Rb3Pb3Bi (space group R3c); r2SCAN; energy of formation: -0.4 eV/atom
RuBaKO4 (space group P4/nmm); r2SCAN; energy of formation: -1.9 eV/atom
OsULiO6 (space group P-31c); r2SCAN; energy of formation: -2.3 eV/atom
HgPt(CN)2 (space group Fddd); r²SCAN+rVV10; energy of formation: 0.6 eV/atom
In2Ni3S2 (space group P-3m1), non-spin-polarized; r2SCAN; energy of formation: -0.3 eV/atom
GdBaRbH6 (space group P-6); r2SCAN; energy of formation: -0.6 eV/atom
GeIr2Se4 (space group C2/m); r2SCAN; energy of formation: -0.2 eV/atom
La3InC (space group Pm-3m); r²SCAN+rVV10; energy of formation: -0.5 eV/atom
BaCoSiO4 (space group P1); r²SCAN+U; energy of formation: -2.7 eV/atom
Ni7Ti6Ge6 (space group Cm), non-spin-polarized; PBE; energy of formation: -0.6 eV/atom
AlLuF6 (space group C2221); r2SCAN; energy of formation: -4.1 eV/atom
PdCsBr3 (space group P63/mmc); r²SCAN+rVV10; energy of formation: -1.1 eV/atom
IrCs2Br6 (space group Fm-3m); r²SCAN+rVV10; energy of formation: -1.2 eV/atom
PdBaTe2 (space group Cmcm); r²SCAN+rVV10; energy of formation: -1.1 eV/atom
Na2LiBe2F7 (space group P-421m); HSE06; energy of formation: -3.2 eV/atom
Co2Fe2N (space group P4/mmm); PBE; energy of formation: 0.0 eV/atom
ReTi3 (space group Fm-3m); r2SCAN; energy of formation: -0.2 eV/atom
ThBaO3 (space group Cmcm); r2SCAN; energy of formation: -3.5 eV/atom
Cs2TiO2S (space group Cmcm); r²SCANh; energy of formation: -2.4 eV/atom
SnNa (space group I41/amd); r2SCAN; energy of formation: -0.2 eV/atom; vs expt.: SnNa (I41/acd): formation enthalpy = -0.238 eV per atom (at 298 K)
CuNaS (space group P4/nmm), non-spin-polarized; r2SCAN; energy of formation: -0.8 eV/atom
MgS (space group F-43m); r2SCAN; energy of formation: -1.7 eV/atom; vs expt.: MgS (Fm-3m): formation enthalpy = -346 kJ/mol (298.15 K)
PCl3 (space group Pnma); r²SCAN+D4; energy of formation: -0.9 eV/atom
K3SbSe4 (space group R3c); HSEsol; energy of formation: -1.0 eV/atom
Ti2Cs2Si2O9 (space group P-3m1); r2SCAN; energy of formation: -2.9 eV/atom
GaBeZr (space group P63/mmc); r2SCAN; energy of formation: -0.6 eV/atom
Na3NiH5 (space group Cmcm); r2SCAN; energy of formation: -0.2 eV/atom
Mn2LiF5 (space group I-42m); r2SCAN; energy of formation: -2.5 eV/atom
Rb3K3Ag2O2 (space group R-3m); r²SCAN+rVV10; energy of formation: -0.6 eV/atom
Al2SnTe4 (space group I4); r²SCAN+rVV10; energy of formation: -0.4 eV/atom
Cs2HgOBr2 (space group C2/m); r²SCAN+rVV10; energy of formation: -1.5 eV/atom
Al4Bi2O9 (space group Pbam); HSE06; energy of formation: -2.5 eV/atom